Calculated properties

Formula; Symmetry; Case; Functional; Remark; Result; experiment
Hg3Sb2BrCl; P1; -; MS0; doubtful: it includes the strain energy of another functional's geometry; energy of formation -0.3 eV/atom; -
Ni2Co3; I4/mmm; -; PBEsol+DMFT; -; "largest lasting moment of a d shell in the paramagnet 1.301 μB; largest instantaneous moment of a d shell 1.740 μB; mass enhancement of the quasiparticles 3.566"; -
HfAg2; P6/mmm; -; DFT-PBEsol; -; "lowest optical phonon at the zone centre (negative if imaginary) 54.44 cm⁻¹; resistivity from phonons at 300 K (in the basal plane) 24.40 μΩ cm; resistivity from phonons at 300 K (along c) 14.47 μΩ cm; electron-phonon coupling constant λ 0.462; electrons' mean free path at 300 K 6.052 nm"; -
kesterite Cu2ZnSnSe4; I-4; at 1.5 GPa; HISS+SOC; -; theoretical smallest direct gap 1.141 eV; Cu2ZnSnSe4 (tetragonal, I-4) at ambient pressure: band gap 1.0 eV
BaCuP; P-6m2; -; DFT (r2SCAN); without LO-TO splitting; top optical phonon 234 cm-1; -
CaAuSb; P6_3mc; -; PET-OMat-S (machine-learned potential); -; energy of formation -0.8 eV/atom; -
B1 strontium oxide; -; +1.6% biaxial (001) strain at constant perpendicular cell length; DFT-PBEsol; -; "lowest optical phonon at the zone centre (negative if imaginary) 173.1 cm⁻¹; mean electronic relative permittivity 3.873; long-wavelength refractive index (mean over directions) 1.968; birefringence (extraordinary less ordinary index) 0.003"; "unstrained SrO (Fm-3m): electronic permittivity 3.31 (square of refractive index); unstrained SrO (rock-salt, Fm-3m): refractive index 1.87 (at 589 nm)"
Sr3TiAl2O9; P-3m1; -; SG4; -; theoretical band gap 0.0 eV; -
TaRh2Al3; P4/mmm; -; PET-MAD-S 1.6 (machine-learned potential); -; bulk modulus 170 GPa; -
ZrTiCu; I4mm; -; DFT-PBEsol; -; energy of formation -0.1 eV/atom; -
H2As2ZrO6; P-3m1; -; SevenNet-l3i5+D3(BJ) (machine-learned potential); without LO-TO splitting; top optical phonon 2119 cm-1; -
Ti2GaC; R3m; -; DFT-PBEsol; -; bulk modulus 149 GPa; -
Sc2TeSe3; P1; -; PET-OMat-S (machine-learned potential); -; volume 26 Å³/atom; -
Ti2Al; P-62m; -; hybrid DFT (HSE06); -; theoretical band gap 0.0 eV; -
Pd3Zn; Pm-3m; biaxially strained by +0.75% in the (001) plane; DFT (r2SCAN); -; volume 15 Å³/atom; -
HfGeSe; P4/nmm; -; DFT-PBEsol; -; "lattice constant a 3.668 Å; lattice constant c 8.147 Å; density 10.00 g/cm³; mean distance to the nearest neighbour 2.710 Å"; a = 3.69, c = 8.2 Å (diffraction), density 9.8 g/cm³ (tetragonal, X-ray density from lattice parameters)
ZrTi2W; P4/mmm; -; EAM (force field); without LO-TO splitting; top optical phonon 252 cm-1; -
KNaCaSn; F-43m; -; DFT-PBEsol; -; energy of formation -0.3 eV/atom; -
NiAgCu3; Imm2; biaxially strained by -1.5% in the (001) plane; DFT (r2SCAN); -; longest distance from Ag to its first shell of neighbours 2.947 Å; -
Mg2Sc6BO; Fm-3m; -; DFT-PBEsol; -; "shear modulus (Hill average) 35.18 GPa; Young's modulus (Hill average) 91.98 GPa; elastic constant C11 102.6 GPa; elastic constant C12 68.15 GPa; elastic constant C44 56.56 GPa; Poisson's ratio (Hill average) 0.307"; -
Mg2CdZnS4; P-42m; -; PBE0-1/3; -; theoretical band gap 4.7 eV; -
CaSnC4N4S4; C2; -; DFT (r2SCAN); -; energy of formation -0.2 eV/atom; -
Zr3TaNi2; Fmm2; -; DFT-PBEsol; -; bulk modulus 152 GPa; -
cubic antiperovskite Ba3SnO; -; -; MACE-MPA-0 (machine-learned potential); -; volume 33 Å³/atom; volume 32.34 Å³/atom (diffraction)
MgZrIrNi; F-43m; -; PBEsol+DMFT; -; "largest lasting moment of a d shell in the paramagnet 0.102 μB; largest instantaneous moment of a d shell 0.994 μB; mass enhancement of the quasiparticles 1.174"; -
Nb10MnRe; I4/mmm; -; WC; doubtful: it includes the strain energy of another functional's geometry; energy of mixing from Nb5Mn and Nb5Re in the P4/mmm structure 3.584 meV/atom; -
TiNbC; R3m; -; DFT (r2SCAN); -; theoretical band gap 0.0 eV; -
MgCd2Zn3Se6; P3m1; -; DFT-PBEsol; -; bulk modulus 56 GPa; -
Cu2PbSe2Te; Imm2; -; optB88-vdW; -; energy of formation -0.2 eV/atom; -
CdZn2Se3; P3m1; -; hybrid DFT (HSE06); -; theoretical smallest direct gap 1.847 eV; -
AgCuIn; I4mm; biaxially strained by -4.5% in the (100) plane; DFT (r2SCAN); -; "density of states within about 0.2 eV of the Fermi level 0.237 states/eV per atom; mean Fermi velocity 12.23 10⁵ m/s; energy relative to the unstrained cell 3.929 meV/atom; mean in-plane stress, positive in tension -0.953 GPa"; -
Ca2La4Sn2CN; I4/mmm; -; MS0; -; energy of formation -0.8 eV/atom; -